compound; space group; case; theory; remark; result; measured
Na₂O₂; I4₁/acd; -; DFT-r2SCAN; -; volume 13 Å³ per atom; Na2O2 (P-62m): volume 12.48 Å³/atom (diffraction)
Ag₂Ru₃Zr₄; I4/mmm; -; DFT-r2SCAN; -; energy of formation -0.5 eV per atom; -
CoN; F-43m; -; DFT-r2SCAN; -; "shear modulus 56 GPa; Young's modulus 152 GPa"; -
AuPdLi₂(110); Fm3̄m; sites: 2; RPA, on RPBE's structures; relaxed again to a volume 8% larger than its try's; adsorption energy of H in the RPA -0.37 eV; -
SrBa₃Li₄P₄(0001); P3̄m1; -; DFT-r2SCAN; -; surface energy 0.7 J/m²; -
Ti₈PtGe₁₆O₄₇; P1; -; DFT-HSE06; -; volume 13 Å³ per atom; -
W₂Nb₃Si₃C(110); P4/mmm; -; r²SCAN+rVV10; -; surface energy 1.9 J/m²; -
V₃BiO₉; P2₁; -; DFT-r2SCAN; -; energy of formation -2.3 eV per atom; -
Li4Cd3Ga; P-4m2; -; r²SCAN+rVV10; -; bulk modulus 44 GPa; -
Pd₅LaRbCsAs₂; Cmcm; -; DFT-r2SCAN; -; "shear modulus 13 GPa; Young's modulus 35 GPa"; -
AlFe₄Ti₂SiH(010); Pmmm; no spin; DFT-r2SCAN; -; surface energy 2.5 J/m²; -
GaBeSiBN₄; I4̄; -; DFT-r2SCAN; -; net moment 0.0 μB per atom; -
SrAs2O4; P21/c; -; DFT-HSE06; -; energy of formation -1.7 eV per atom; -
Cu₂BiAsS₄; Pmn2₁; -; r²SCAN+D4; -; energy of formation -0.3 eV per atom; -
GdFeO3-type TiYO₃; -; -; DFT-r2SCAN; -; "shear modulus 84 GPa; Young's modulus 219 GPa"; -
Ni₂GeAs; P6̄m2; -; DFT-r2SCAN; -; bulk modulus 154 GPa; -
Sn₂InTe₂Br(100); P2₁/m; -; r²SCAN+rVV10; -; surface energy 0.2 J/m²; -
Sn₄Cu₄Hf₃(100); Cm; -; DFT-r2SCAN; -; surface energy 1.4 J/m²; -
Li₃SbSe₄; Pna2₁; -; r²SCAN+rVV10; -; calculated least direct gap 1.71 eV; -
Ca₂SiSe₄; Pnma; -; DFT-r2SCAN; -; "density 3.55 g/cm³; energy above competing phases -1 meV/atom; cohesive energy 4.26 eV/atom"; -
BeSrPF; P4/nmm; -; derived from a search for surface states (r²SCAN); -; share of the crystal's semilocal gap that the face keeps 98 %; -
Ti₈Cs₃O₈N₄; P3̄m1; -; DFT-r2SCAN; -; bulk modulus 130 GPa; -
W₂Ta₂C₃; Pmc2₁; -; DFT-r2SCAN; -; volume 12 Å³ per atom; -
La₂O₃(111); Pbcn; -; DFT-r2SCAN; -; surface energy 1.0 J/m²; -